Simulation summary

MVS run on BaCrF6 (R-3m, No. 166), under biaxial strain of +1% in the (0001) plane, other dimensions fixed finished: net moment = 0.2 μB/atom
vdW-DF3-opt2 run on AuBrCs2 (Fm-3m, No. 225) finished: bulk modulus = 16 GPa
r2SCAN run on TiO (titanium monoxide) (P-62m, No. 189) finished: calculated band gap = 0.0 eV
r2SCAN run on CdN2Na4 (R-3m, No. 166) finished: calculated smallest direct gap = 0.691 eV
r2SCAN run on Pt2Zr3 (P-3m1, No. 164) finished: volume = 22 Å³/atom
PBEsol run on A15 niobium-tin (Pm-3n, No. 223), -2% [111] uniaxial strain (remark: doubtful) finished: energy relative to the unstrained cell = 1.256 meV/atom
HSE06 run on Zr3NbZn2 (P4/mmm) (remark: without LO-TO splitting) finished: top optical phonon = 213 cm-1
r2SCAN run on BaSrFe4P2As2 (Amm2) finished: volume = 18 Å³/atom
HSE06 run on N3Ti2Y (I4/mmm, No. 139), P = 1.5 GPa finished: lowest optical phonon at the zone centre (negative if imaginary) = 180.6 cm⁻¹
HSE06 run on CaPtGeSi2 (I4mm) finished: lowest optical phonon at the zone centre (negative if imaginary) = 104.7 cm⁻¹
PET-OMAD-S (machine-learned potential) run on Al2AsGaInSb3 (Cm, No. 8) finished: bulk modulus = 51 GPa
DD-RSH-CAM+SOC run on LiScPb2O6 (R3), +1.6% uniaxial strain along [11-20], other dimensions held finished: calculated band gap = 2.8 eV
PET-OMat-S (machine-learned potential) run on CrHfN (P4/nmm, No. 129) finished: lowest optical phonon at the zone centre (negative if imaginary) = 105.8 cm⁻¹
PBEsol run on Mo8W (I4/mmm, No. 139), under biaxial strain of +3.6% in the (100) plane, other dimensions fixed finished: lowest optical phonon at the zone centre (negative if imaginary) = 107.9 cm⁻¹
rVV10+U run on CuNaO (I4/mmm, No. 139) finished: calculated smallest direct gap = 2.079 eV
PET-MAD-S 1.6 (machine-learned potential) run on KRb3S2 (P-4m2, No. 115) (remark: without LO-TO splitting) finished: top optical phonon = 188 cm-1
MS0 run on C2GaGeHf4 (P-6m2, No. 187) (remark: doubtful: it includes the strain energy of another functional's geometry) finished: energy of formation = -0.8 eV/atom
CAM-B3LYP run on MgO3Zn2 (P3m1, No. 156), +4.5% (0001) biaxial strain finished: calculated smallest direct gap = 5.907 eV; vs measured: MgO3Zn2 (alloy, P63mc): band gap 3.99 eV (film, optical transmission)
r2SCAN run on AgCNb2 (R-3m, No. 166) finished: density = 8.347 g/cm³, mean distance to the nearest neighbour = 2.373 Å, lattice constant a = 3.135 Å, lattice constant c = 21.43 Å, mean distance from the Ag site to its 12 nearest neighbours = 3.062 Å
LDA run on GaSb (gallium antimonide) (R-3m, No. 166) finished: energy of formation = -0.1 eV/atom; vs measured: GaSb (F-43m): formation enthalpy -41.9 kJ/mol
PET-OMat-S (machine-learned potential) run on CuSiY (Cmcm, No. 63) finished: volume = 19 Å³/atom; vs measured: CuSiY (P63/mmc): volume 18.49 Å³/atom (diffraction)
PBEsol run on C3Cd2N6Zn (C2/m, No. 12) (remark: without LO-TO splitting) finished: top optical phonon = 2024 cm-1
PBEsol run on Mg2S6ScW (R3, No. 146) finished: bulk modulus = 86 GPa
LDA run on GeN4Sc2Zn (I-4, No. 82) finished: energy of formation = -1.2 eV/atom
r2SCAN run on beta-MoSi2 (P6222), +5.4% shear strain between [1-100] and [0001] finished: energy relative to the unstrained cell = 18.94 meV/atom, shear stress = 8.437 GPa
r2SCAN+D4 run on Al2Te6Zn3 (R3, No. 146) finished: hole mass (harmonic mean over directions) = 0.627 m_e
PET-OMat-S (machine-learned potential) run on C2LaPt (Amm2, No. 38) finished: energy of formation = -0.3 eV/atom
vdW-DF run on HfPtSSe3Te2Zr (Cm, No. 8) (remark: doubtful: the gap is so narrow that the bands may be inverted) finished: hole mass (harmonic mean over directions) = 0.323 m_e
r2SCAN run on Ag2HgS2Se2Sn (Fmm2, No. 42), -1.2% (001) biaxial strain finished: lattice constant a = 8.129 Å, lattice constant b = 8.355 Å, lattice constant c = 12.35 Å, density = 5.996 g/cm³, mean distance to the nearest neighbour = 2.507 Å, shortest distance from Hg to its first shell of neighbours = 2.601 Å
HISS run on RhAgCu4 (P4/mmm) finished: calculated band gap = 0.0 eV
PET-OMAD-S (machine-learned potential) run on HfScTi4 (P-6, No. 174) finished: shear modulus (Hill average) = 42.80 GPa, Young's modulus (Hill average) = 110.8 GPa, highest zone-centre vibration of the computed cell = 251.3 cm⁻¹, Poisson's ratio (Hill average) = 0.295, longitudinal speed of sound in a polycrystal = 4.869 km/s, transverse speed of sound in a polycrystal = 2.627 km/s
PBEsol run on AgGeP (R3m, No. 160) finished: lowest optical phonon at the zone centre (negative if imaginary) = -33.68 cm⁻¹